First-principles data

Q: What does TPSS give for post-perovskite magnesium metagermanate (+1% (100) biaxial strain)?
A: The V/N is 9.6 A^3/atom.
Experiment gives unstrained MgGeO3 (C2/c) a volume of 10.88 Å³/atom (293 K, diffraction).